Calculated properties

According to GGA-PBE, ordered Hf0.5Zr0.5O2 (P-4m2) (ε_biaxial = +2.4%, strain plane (001)) has a cell parameter a of 3.698 Å and a c-axis lattice parameter of 5.217 Å.

According to GGA-PBE, Cd5SeTe4 (R3m) has a cell parameter a of 4.624 Å, a c-axis lattice parameter of 56.55 Å, a mass per unit volume of 5.478 g/cm³, an average nearest-neighbour interatomic distance of 2.808 Å and a closest atom–atom distance of 2.685 Å.

According to rVV10, HfTiS2Se2 (P3m1) has a cell parameter a of 3.635 Å and a c-axis lattice parameter of 11.93 Å.

At the GGA-PBEsol level, Pt3PdSi4 (Pm) shows a cell parameter a of 5.574 Å, a unit-cell parameter b of 3.567 Å and a c-axis lattice parameter of 5.957 Å.

According to GGA-PBEsol, Fe substituting for Mn in K6MnO4 (P63mc) (1 in 4) has a cell parameter a of 8.557 Å, a c-axis lattice parameter of 6.502 Å, an average distance from the dopant site to its 4 nearest neighbors of 1.908 Å and a change in average atomic volume of 1.196 %.

In the lab, YNiBi (F-43m) shows a = 6.408 Å (powder XRD). According to GGA-PBEsol, half-Heusler YNiBi has a cell parameter a of 6.391 Å, a mass per unit volume of 9.073 g/cm³, an average nearest-neighbour interatomic distance of 2.767 Å and a closest atom–atom distance of 2.767 Å.

At the GGA-PBE level, ZrN (I4/mmm) (ε_biaxial = -0.75%, strain plane (001)) shows a cell parameter a of 3.224 Å and a c-axis lattice parameter of 4.609 Å.

According to GGA-PBE, Sn2Ge7Si3 (P3m1) has a cell parameter a of 4.113 Å and a c-axis lattice parameter of 20.38 Å.

According to GGA-PBE, Zn2Al5 (C2/m) has a cell parameter a of 9.447 Å, a unit-cell parameter b of 2.883 Å, a c-axis lattice parameter of 8.372 Å, a mass per unit volume of 3.889 g/cm³, an average nearest-neighbour interatomic distance of 2.808 Å and a lattice angle β of the conventional cell of 95.80 deg.

At the GGA-PBEsol level, HfWO4 (P4/mmm) shows a cell parameter a of 3.538 Å and a c-axis lattice parameter of 4.864 Å.

At the r²SCAN level, Cu substituting for Ni in B20 NiSi (P213) (25% Cu) shows a cell parameter a of 4.524 Å, an average distance from the dopant site to its 7 nearest neighbors of 2.446 Å and a change in average atomic volume of 3.886 %.

According to GGA-PBEsol, SC16 GaAs has a cell parameter a of 6.959 Å.